With r²SCAN, we obtain for tetragonal Na2HgSiTe4 in No. 121 a shear modulus of 8 GPa and an E-modulus of 21 GPa.

Calculations on hexagonal LuAl3C3 in No. 194 with AMSET (on r2SCAN's bands) yield an electron drift mobility in the photodiode of 188.1 cm²/(V s) and a μp in the photodiode of 149.6 cm²/(V s).

With r²SCAN, we obtain for a (112)-oriented surface of tetragonal AgCuZnGeTe4 in No. 82 (remark: may be polar) a specific surface energy of 0.4 J/m2.

Calculations on Cs2IrOCl5 in I4mm with r²SCAN yield a shear modulus of 7 GPa and an E-modulus of 17 GPa.

With r²SCAN, we obtain for tetragonal Pd2InAl in No. 123 a width of the photon-energy range with indefinite permittivity of 0.00 eV, a CIELAB chroma of 4, a CIELAB lightness of 72, an a* of 3, a colour coordinate b* of -2 and a lowest of the three principal plasma energies of 6.86 eV.

Calculations on orthorhombic NpRu6Al5 in No. 65 with r²SCAN yield a cell volume per atom of 14 Å³/atom.

Calculations on the (001) surface of SrMo5O8 in P21/c with r²SCAN yield a specific surface energy of 1.1 J/m2.

With r2SCAN+rVV10, we obtain for 1T-HfSe2 an E_f of -1.5 eV per atom.

Calculations on cubic Mg3HgTe4 in No. 215 with an optimally tuned hybrid (PBE-based, with a spin-orbit correction) yield an excess of the minimum direct energy gap over Eg as predicted by the optimally tuned hybrid of 0.00 eV.

Calculations on tetragonal Y2MgPd2 in No. 127 with r²SCAN yield a clean-limit λL (r2SCAN, SOC-corrected where applicable) of 61 nm, a ξ_clean (r²SCAN, incl. spin-orbit coupling correction, if any) of 817 nm, a λ⟨ω²⟩ of 81.3 meV² and a logarithmic average phonon frequency ω_log in r2SCAN, including any spin-orbit correction of 10.5 meV.

Calculations on Mg3FeO4 in C2/m (temperature: 300) with HSE06 yield a four-phonon scattering fraction for heat-carrying phonons at room temperature (BTE, HSE06) of 7.3 % and a Λ at κ_cum/κL = 0.5 (HSE06 phonon BTE, 300 K) of 41.4 nm.

With HSE06, we obtain for orthorhombic Na2AuBi in No. 63 a computed band gap of 0.7 eV.

Calculations on monoclinic Gd2Cu2As3O in No. 11 with r²SCAN yield a cell volume per atom of 18 Å³/atom.

Calculations on orthorhombic Fe3Pb in No. 59 with r²SCAN yield a density of 10.07 g/cc, a decomposition energy ΔEd (compound minus competing phases) of 319 meV per atom, a cohesive energy of 3.88 eV per atom and a N(EF) of 0.46 per eV per atom.

Calculations on rhombohedral BaNb2O3(PO4)2 in No. 167 with HSE06 yield a cell volume per atom of 14 Å³/atom.

Calculations on Ba8Ti3Nb4O24 in P-3m1 with r2SCANh yield a magnetic moment of 0.0 μB/atom.

With r²SCAN, we obtain for perovskite GdScO3 (remark: without LO-TO splitting) a highest optical phonon frequency at Γ of 664 cm⁻¹. Experiment gives it a highest zone-centre phonon of 669 cm⁻¹ (single crystal, polarized Raman scattering at room temperature).

With r²SCAN, we obtain for tetragonal KPd6Se2 in No. 123 a computed band gap of 0.0 eV.

With HSE06, we obtain for BiTeBr in P3m1 a computed minimum direct band gap of 1.75 eV. Measurements on BiTeBr (P3m1) find a smallest direct gap of 0.59 eV (absorption edge).

Calculations on a (331)-oriented surface of cubic LiRuIn2 in No. 225 with PBEsol yield a specific surface energy of 1.1 J/m2.

With r²SCAN, we obtain for Si (temperature: 600) a κL along the highest-κ direction at 600 K (r2SCAN, BTE) of 67.38 W/m-K, a r2SCAN-BTE orientationally averaged lattice thermal conductivity at 600 K in the isotopically pure limit of 68.98 W/m-K, a fractional four-phonon contribution to the inverse lifetime of heat-carrying phonons at 600 K from Boltzmann transport theory at the r2SCAN level of 14.7 %, a phonon mean free path at 50% cumulative lattice thermal conductivity at 600 K (BTE, r2SCAN) of 138.9 nm, a lattice thermal conductivity κa at 600 K from r2SCAN BTE calculations of 67.38 W/m-K and a r2SCAN lattice thermal conductivity κL in the b direction at 600 K from the phonon Boltzmann equation of 67.38 W/m-K.

Calculations on tetragonal SrAl4 in No. 139 with r²SCAN yield a shear modulus of 33 GPa and an E-modulus of 82 GPa.

Calculations on tetragonal Ag2AlBSe4 in No. 82 with r²SCAN yield an EPC constant λ at a p-type doping level of 0.1 holes/atom (r2SCAN) of 0.38, a logarithmic average frequency of the Eliashberg function α²F(ω) from r2SCAN with 0.1 doped holes per atom of 11.4 meV, a Tc (anisotropic, r2SCAN, 0.1 holes/atom) of 0.4 K and a SC transition temperature (r2SCAN, hole-doped, 0.1 h⁺/atom) of 0.3 K.

With an optimally tuned hybrid, we obtain for orthorhombic Sc2TiO5 in No. 36 a computed band gap of 5.6 eV.